tetragonal Sn2CdZnO4 (P4/mmm) | PW91 | density of electronic states g(E) within roughly 0.2 eV on either side of the Fermi level 0.172 states/eV per atom
orthorhombic titanium monosilicide (Cmmm), (001) in-plane biaxial strain of -4.5% | optB88-vdW | density of electronic states g(E) within roughly 0.2 eV on either side of the Fermi level 0.526 states/eV per atom | strain energy 35.13 meV atom⁻¹ | average of the two in-plane principal stresses (tension taken as positive) -8.832 GPa
GeGa2Te4 (R-3m) | rev-vdW-DF2 | density of electronic states g(E) within roughly 0.2 eV on either side of the Fermi level 0.417 states/eV per atom
hexagonal iron monoarsenide (P63/mmc), initial structure: P63/mmc | PBE | density of electronic states g(E) within roughly 0.2 eV on either side of the Fermi level 0.853 states/eV per atom | mean carrier speed at the Fermi energy 3.473 10⁵ m/s | spin polarization near E_F -31.84 % | largest local spin magnetic moment μ_spin 0.944 Bohr magnetons; vs measured: FeAs (Pnma): ordered moment = 0.5 μB (for Fe, taking the order as a simple spiral, at 4 K, by neutron diffraction, on a powder)